Computed values

Q: What does r2SCAN give for Li2GeSSe2 (space group Imm2)?
A: The V/N is 22.3 Å^3/atom.

Task: estimate the PBEsol result for GeSiO4 (space group I41md) (+1% uniaxial deformation along [110]).
Answer: V/N 8.7 Å^3/atom

Experiment gives Ta2O5 (Pmmm) a volume of 12.73 Å³/atom (diffraction).
Q: What does PBEsol give for tantalum oxide (Ta2O5) (space group Cmmm) (Cmmm starting structure)?
A: The V/N is 13.8 Å^3/atom.

Task: estimate the rSCAN result for Al2AsSb (space group P-4m2) ((001) biaxial strain, ε = +2.4%).
Answer: V/N 26.7 Å^3/atom

Task: estimate the r2SCAN result for SnPb5SiC (space group I-4).
Answer: V/N 31.2 Å^3/atom

Task: estimate the LDA result for Rb2FCl (space group R-3m).
Answer: V/N 25.6 Å^3/atom

Task: estimate the PBEsol result for Cd2AlAsN4 (space group Pmn21).
Answer: V/N 12.8 Å^3/atom

Q: What does PBEsol give for Ta3W2Mo (space group P4/mmm)?
A: The V/N is 16.4 Å^3/atom.